Formation energy, by material and method

### ZnP2 (P41212)
| source | value | notes |
|---|---|---|
| PET-OMat-S (machine-learned potential) | -0.246 eV/atom | calculated |
| DFT-PBEsol | -0.241 eV/atom | calculated |
| r2SCAN+rVV10 | -0.312 eV/atom | calculated |
| DFT-r2SCAN | -0.331 eV/atom | calculated |
| r2SCANh | -0.345 eV/atom | calculated |
| DFT-HSE06 | -0.326 eV/atom | calculated |
| measured | -101.7 kJ/mol, or -0.3513 eV/atom | formation enthalpy, tetragonal, 298 K |

### Ruddlesden-Popper Sr2TiO4 (I4/mmm)
| source | value | notes |
|---|---|---|
| DFT (LDA) | -3.439 eV/atom | calculated |
| rVV10 | -3.289 eV/atom | calculated |
| DFT-r2SCAN | -3.346 eV/atom | calculated |
| r2SCAN+rVV10 | -3.415 eV/atom | calculated |
| DFT-PBE | -3.046 eV/atom | calculated |
| vdW-DF2 | -3.411 eV/atom | calculated |
| DFT-PBEsol | -3.184 eV/atom | calculated |
| PBE0 | -3.185 eV/atom | calculated |
| measured | -2287.4 kJ/mol, or -3.3868 eV/atom | formation enthalpy, 298 K |
| measured | -2309.2 kJ/mol, or -3.419 eV/atom | formation enthalpy, 298 K |
| measured | -2288 kJ/mol, or -3.387 eV/atom | formation enthalpy, 298 K, Kubaschewski's thermochemical tables |
| measured | -2287.8 kJ/mol, or -3.3874 eV/atom | formation enthalpy, tetragonal, 298 K |

### SbI3 (R-3)
| source | value | notes |
|---|---|---|
| DFT-PBE | -0.365 eV/atom | calculated |
| HSE06+D3 | -0.332 eV/atom | calculated |
| measured | -100 kJ/mol, or -0.259 eV/atom | formation enthalpy, BiI3 type |
| measured | -24 kcal/mol, or -0.26 eV/atom | formation enthalpy, 298 K |

### D03-ordered Fe3Al
| source | value | notes |
|---|---|---|
| BLYP | -0.188 eV/atom | calculated |
| PBE0 | -0.124 eV/atom | calculated |
| DFT-HSE06 | -0.111 eV/atom | calculated |
| DFT-PBE | -0.19 eV/atom | calculated |
| DFT-r2SCAN | -0.142 eV/atom | calculated |
| r2SCAN+rVV10 | -0.138 eV/atom | calculated |
| vdW-DF-cx | -0.181 eV/atom | calculated |
| WC | -0.196 eV/atom | calculated |
| measured | -78 kJ/mol, or -0.202 eV/atom | formation enthalpy, assessed experimental data |